r2SCAN+rVV10 run on monoclinic CrUO5(SO4) [P2_1/c] finished: E_f = -2.09 eV atom⁻¹
r²SCAN run on monoclinic Bi(IO3)2Br [C2] finished: electron density-of-states effective mass = 1.82 m_e, lightest principal electron mass = 0.55 m_e, effective electron mass mn* in the direction of largest mass = 1.73 m_e, vertical energy gap from the conduction band edge to the next band up = 0.83 eV, valence-band DOS effective mass = 1.58 m_e, mh* along the lightest direction = 1.41 m_e
Our DFT code (r2SCAN) run on anion-first Al3GaAsSb3/In2PAs interface with In2PAs under +0.45% strain (remark: positive if it keeps its carrier in the second material) finished: valence-band discontinuity ΔEV = -0.367 eV, conduction band offset (CBO) = 0.375 eV
VASP (PBEsol) run on (Si, B)-codoped GaSb (10^17.6 and 10^19.2 cm⁻³, respectively) grown at 625 °C with anion share 0.5 under a hydrogen partial pressure of 10^−2 bar and post-annealed at 450 °C (remark: in holes, at the solubility limit) finished: log10 of the doping limit per cubic centimeter = 19.65
r²SCAN run on orthorhombic TiAsTe [Immm] finished: magnetic moment per atom = 0.00 μB per atom
r2SCAN+rVV10 run on tetragonal Cs3MgBrCl4 [I4/mcm] finished: mass density = 3.40 g/cm^3, ΔE vs. competing phases = 20 meV atom⁻¹, cohesion energy = 3.47 eV atom⁻¹
r2SCAN+rVV10 run on vacancy-ordered double perovskite Cs2SnBr6 [Fm-3m] finished: mass density = 4.58 g/cm^3, ΔE vs. competing phases = -88 meV atom⁻¹, cohesion energy = 3.01 eV atom⁻¹
r²SCAN run on Si: silicon with 1 F, 3 Si and 1 H added, in charge state +2, structure f9f4e7 finished: ΔE vs. initial structure = 0.36 eV
r²SCAN run on cubic TmNi4In [F-43m] finished: volume = 13.9 Å³/atom [experimental value: volume = 14.25 Å³/atom (diffraction)]
r²SCAN run on rhombohedral barium carbonate [R3m] finished: volume = 15.0 Å³/atom [experimental value: BaCO3 (Pnma): volume = 15.23 Å³/atom (diffraction)]
VASP (PBE, rigid bands) run on H–Si6–H structure stretched by 2.1% and carrying 25×10¹² holes per square centimeter finished: Stark shift of the band gap = -88 meV
Our DFT code (r2SCAN) run on MoS2–WS2 alloy (5% WS2) with tantalum and oxygen doping levels of 10^20.6 and 10^16.3 cm⁻³, respectively, grown at 1100 °C (anion share 0, hydrogen pressure 10^−4 bar) and post-annealed at 675 °C (remark: hydrogen from H2 or its compound with the anion, whichever gives it the lower chemical potential; in holes, at the solubility limit) finished: log10 of the doping limit per cubic centimeter = 20.87